Simulation summary

monoclinic Na2CO3 ((001) biaxial strain, ε = +1.2%) was studied in GGA-PBE, where its V/N equals 12.1 Å^3/atom. Measurements on unstrained Na2CO3 (C2/m) find a volume of 11.39 Å³/atom (110 K, diffraction).
Within WC, D023 Al3Zr [I4/mmm, no. 139] is found to have a N(E) within ~0.2 eV of EF of 0.272 states/eV per atom.